Simulation summary

Experimentally, LaCuGa3 (I4mm) has a Debye temperature of 328 K (powder, calorimetric, heat capacity). With MACE-MPA-0 (machine-learned potential), we obtain for LaCuGa3 in Fmm2 an elastic constant C44 of 58.59 GPa, a Poisson's ratio (Hill average) of 0.245, a longitudinal speed of sound in a polycrystal of 4.296 km/s, a transverse speed of sound in a polycrystal of 2.496 km/s and an elastic Debye temperature of 305.8 K. As measured, ZnGeP2 (I-42d) has a Debye temperature of 428 K (tetragonal, single crystal). With optB88-vdW, we obtain for chalcopyrite ZnGeP2 in I-42d an elastic constant C44 of 45.63 GPa, a Poisson's ratio (Hill average) of 0.253, a longitudinal speed of sound in a polycrystal of 5.676 km/s, a transverse speed of sound in a polycrystal of 3.262 km/s and an elastic Debye temperature of 392.0 K. With MACE-MPA-0 (machine-learned potential), we obtain for VMnGa in I4mm an elastic constant C44 of 96.14 GPa, a Poisson's ratio (Hill average) of 0.260, a longitudinal speed of sound in a polycrystal of 5.855 km/s, a transverse speed of sound in a polycrystal of 3.334 km/s and an elastic Debye temperature of 469.7 K. With MACE-MPA-0 (machine-learned potential), we obtain for Zr3Ti3CoS2 in P-62m an elastic constant C44 of 78.33 GPa, a highest zone-centre vibration of the computed cell of 262.5 cm⁻¹, a Poisson's ratio (Hill average) of 0.326, a longitudinal speed of sound in a polycrystal of 6.143 km/s, a transverse speed of sound in a polycrystal of 3.123 km/s and an elastic Debye temperature of 411.7 K. Calculations on MgCdHg2Se4 in I-42m with PET-OMat-S (machine-learned potential) yield an elastic constant C44 of 21.83 GPa and a Poisson's ratio (Hill average) of 0.344. Calculations on GaAl4N5 in I-4 with PET-MAD-S 1.6+D3(BJ) (machine-learned potential) yield an elastic constant C44 of 188.4 GPa, a Poisson's ratio (Hill average) of 0.233, a Vickers hardness (empirical estimate) of 19.43 GPa, a longitudinal speed of sound in a polycrystal of 9.720 km/s, a transverse speed of sound in a polycrystal of 5.739 km/s and an elastic Debye temperature of 863.8 K. With PBEsol, we obtain for Sc3AlTe6 in R-3 an elastic constant C44 of 32.48 GPa, an energy of mixing from Sc2Te3 and Al2Te3 in the R-3 structure of 12.98 meV/atom, a Poisson's ratio (Hill average) of 0.218, a longitudinal speed of sound in a polycrystal of 3.649 km/s, a transverse speed of sound in a polycrystal of 2.191 km/s and an elastic Debye temperature of 239.4 K. Experiment gives CaWO4 (I41/a) a C44 of 34 GPa (single crystal, 293 K), a Poisson's ratio of 0.293 (tetragonal, 295 K, Hill average of measured adiabatic single-crystal elastic constants), a longitudinal speed of sound of 4.697 km/s (tetragonal, 293 K, Hill average of measured adiabatic single-crystal elastic constants), a transverse speed of sound of 2.472 km/s (tetragonal, 293 K, Hill average of single-crystal elastic constants) and a Debye temperature of 246.5 K (from elastic constants extrapolated to 0 K, counting 2 ions (Ca, WO4) per formula unit). Calculations on CaWO4 in I41/a with r2SCAN yield an elastic constant C44 of 34.13 GPa, a Poisson's ratio (Hill average) of 0.305, a longitudinal speed of sound in a polycrystal of 4.721 km/s, a transverse speed of sound in a polycrystal of 2.498 km/s and an elastic Debye temperature of 352.8 K.